formula & symmetry & case & functional & result & experimental value \\
\hline
CoCuAl & P3m1 & - & PET-OMat-S (machine-learned potential) & elastic stiffness c44 54.45 GPa; polycrystalline Poisson's ratio ν (Hill average) 0.324; aggregate compressional wave velocity VP 5.508 km/s; isotropic aggregate VS 2.809 km/s; θD from the mean sound velocity 404.9 K & - \\
O4SbSc & I4_1/amd & - & MACE-MPA-0 (machine-learned potential) & elastic stiffness c44 44.50 GPa; polycrystalline Poisson's ratio ν (Hill average) 0.349; aggregate compressional wave velocity VP 6.766 km/s; isotropic aggregate VS 3.261 km/s; θD from the mean sound velocity 459.4 K & - \\
NbAs & I41md & on the lattice of NbP & PET-OMAD-S (machine-learned potential) & elastic stiffness c44 84.06 GPa; polycrystalline Poisson's ratio ν (Hill average) 0.338; aggregate compressional wave velocity VP 6.455 km/s; isotropic aggregate VS 3.192 km/s; θD from the mean sound velocity 427.2 K & unstrained NbAs (Weyl semimetal phase, I41md): Debye temperature 450 K (single crystal, calorimetric, thermal relaxation calorimetry) \\
ScInAl2O6 & P-3m1 & - & SevenNet-0 (machine-learned potential) & elastic stiffness c44 111.6 GPa & - \\
Bi2Na3PS6 & P-3m1 & - & MACE-MPA-0 (machine-learned potential) & elastic stiffness c44 26.55 GPa; polycrystalline Poisson's ratio ν (Hill average) 0.238; aggregate compressional wave velocity VP 4.178 km/s; isotropic aggregate VS 2.450 km/s; θD from the mean sound velocity 285.6 K & - \\
Ge2Sn & P3m1 & - & MACE-MPA-0 (machine-learned potential) & elastic stiffness c44 21.27 GPa & - \\
Sr3BAsO3 & P63/mmc & - & MACE-MPA-0 (machine-learned potential) & elastic stiffness c44 32.71 GPa & - \\
As2Cd4S & P3m1 & - & SevenNet-0 (machine-learned potential) & elastic stiffness c44 7.24 GPa & - \\
ordered FeSn0.5Si0.5 & P-6m2 & - & MACE-MPA-0 (machine-learned potential) & elastic stiffness c44 48.04 GPa & - \\
Co2NiGaN & P4/mmm & - & PET-OMat-S (machine-learned potential) & elastic stiffness c44 40.80 GPa & - \\
AsLi3 & P6_3/mmc & lattice fixed to that of Li3Sb & PET-OMAD-S (machine-learned potential) & elastic stiffness c44 11.48 GPa; polycrystalline Poisson's ratio ν (Hill average) 0.137; aggregate compressional wave velocity VP 4.038 km/s; isotropic aggregate VS 2.619 km/s; θD from the mean sound velocity 319.2 K & - \\
LaBiFe2O6 & R3 & - & MACE-MPA-0 (machine-learned potential) & elastic stiffness c44 53.62 GPa & - \\
CN2Ta2Ti & P-6m2 & - & PET-OMat-S (machine-learned potential) & elastic stiffness c44 133.1 GPa; polycrystalline Poisson's ratio ν (Hill average) 0.246; aggregate compressional wave velocity VP 6.680 km/s; isotropic aggregate VS 3.877 km/s; θD from the mean sound velocity 579.5 K & - \\
GePd6Si2 & P-6 & - & MACE-MPA-0 (machine-learned potential) & elastic stiffness c44 77.12 GPa & - \\
CCrTiZr & P-6m2 & - & PET-OMat-S (machine-learned potential) & elastic stiffness c44 40.60 GPa & - \\
β-AgLi & Pm-3m & - & DFT-PBE & elastic stiffness c44 30.05 GPa; polycrystalline Poisson's ratio ν (Hill average) 0.358 & - \\
BaClK3Se2 & P4/mmm & - & PET-OMat-S (machine-learned potential) & elastic stiffness c44 2.09 GPa; polycrystalline Poisson's ratio ν (Hill average) 0.335; aggregate compressional wave velocity VP 3.229 km/s; isotropic aggregate VS 1.608 km/s; θD from the mean sound velocity 156.7 K & - \\
ordered GaP0.6As0.4 & R3m & - & GFN1-xTB (tight binding) & elastic stiffness c44 31.87 GPa; polycrystalline Poisson's ratio ν (Hill average) 0.267; empirical Vickers hardness estimate 5.306 GPa; aggregate compressional wave velocity VP 5.095 km/s; isotropic aggregate VS 2.871 km/s; θD from the mean sound velocity 334.2 K & - \\
C5Si3Ti2 & R3m & - & PET-MAD-S 1.6 (machine-learned potential) & elastic stiffness c44 73.86 GPa; polycrystalline Poisson's ratio ν (Hill average) 0.259; aggregate compressional wave velocity VP 9.711 km/s; isotropic aggregate VS 5.537 km/s; θD from the mean sound velocity 813.4 K & - \\
face-centered cubic Cu & - & - & revPBE & elastic stiffness c44 83.25 GPa & C44 75.4 GPa (at room temperature, by averaging published measurements, on single crystals) \\
ordered In0.5GaAl0.5O3 & R3 & - & MACE-MPA-0 (machine-learned potential) & elastic stiffness c44 74.01 GPa; polycrystalline Poisson's ratio ν (Hill average) 0.302; aggregate compressional wave velocity VP 6.984 km/s; isotropic aggregate VS 3.718 km/s; θD from the mean sound velocity 567.5 K & - \\
B1 CdTe & - & - & DFT-PBE & elastic stiffness c44 14.39 GPa; polycrystalline Poisson's ratio ν (Hill average) 0.326; aggregate compressional wave velocity VP 3.212 km/s; isotropic aggregate VS 1.632 km/s; θD from the mean sound velocity 177.7 K & CdTe (F-43m): Debye temperature 160 K (calorimetric, limit T to 0 K); CdTe (zincblende, F-43m): Poisson's ratio 0.41, longitudinal speed of sound 3.4 km/s (300 K), transverse speed of sound 1.7 km/s (300 K) \\
CsCl-type AlRh & - & - & DFT-r2SCAN & elastic stiffness c44 122.3 GPa; polycrystalline Poisson's ratio ν (Hill average) 0.289; aggregate compressional wave velocity VP 6.618 km/s; isotropic aggregate VS 3.608 km/s; θD from the mean sound velocity 506.9 K & - \\
O6SnSr2Ti & P4/mmm & - & MACE-MPA-0 (machine-learned potential) & elastic stiffness c44 89.11 GPa & - \\